Calculated properties

compound, space group, system, experiment, functional, remark, result
orthorhombic ZrTiC2(010) surface, Pmmn, thickness t = 4.5 Å, -, PBE, doubtful, mean density of states in a window of roughly ±0.2 eV centred on EF 0.148 states/eV per atom
monoclinic Tl3AsSe2S, Cm, -, -, HSE06@PBE, -, computed band gap Eg 1.19 eV
orthorhombic Si2GeO6, C222, -, -, vdW-DF-cx, -, mean atomic volume 14.7 Å³/atom
orthorhombic Hf3TaSi8, C222, "point defect Ta_Hf^{0} (next to 4 Hf and 10 Si), 24-atom cell, chemical potentials of the pure elements", -, PBE, -, formation energy 0.26 eV
SnGe, R-3m, "(11-20) surface, 8.8 Å film, hydrogen-capped", -, PBE, -, centre-to-centre vertical distance between the film's highest and lowest atoms other than hydrogen 6.875 Å; d_min (non-H atoms only) 2.512 Å
CoRu3Si8, Pm-3m, -, -, PBE, doubtful: it includes the strain energy of another functional's geometry, formation energy -0.28 eV per atom
Mn2AlSb, P21, "(001) surface, 14.8 Å film", -, revPBE, doubtful: it includes the strain energy of another functional's geometry, surface energy γ 0.75 J m⁻²
trigonal vanadium(IV) sulfide, P-3m1, "two-dimensional crystal, 4-layer", -, LDA, -, energy of cleavage 0.31 J m⁻²
MoWS4, C2/m, "sheet, 1 layer", -, PBE+D3(BJ), -, ionization energy 5.77 eV
scheelite-type CaZnF4(001) surface, -, thickness t = 11.0 Å, -, r²SCAN, -, conduction band minimum below the vacuum level 2.88 eV
rhombohedral Sb2SeTe2, R-3m, "two-dimensional crystal, 1L nanosheet", "bulk Sb2SeTe2 (alloy, R-3m): band gap = 0.38 eV (4.2 K, infrared transmission)", HSEsol, -, computed band gap Eg 1.12 eV
ScFeCl6, R3, "sheet, 1 layer", -, LAK, -, ionization energy 8.27 eV
tetragonal VMnP(100) surface, P4/nmm, thickness t = 3.5 Å, -, PBE, -, workfunction 4.33 eV
trigonal CdMgTe2, P3m1, -, -, PBE, -, computed band gap Eg 1.23 eV
tetragonal perovskite strontium hafnium oxide(100) surface, -, thickness t = 11.4 Å, -, PBE, -, conduction band minimum below the vacuum level 2.13 eV
tetragonal Bi2OS2, P4/nmm, -, "band gap = 0.99 eV (tetragonal layered, CeOBiS2 type, powder, diffuse reflectance)", PBE+D3(BJ), "doubtful: the k-points may have missed a band edge, or a crossing of bands", computed band gap Eg 0.99 eV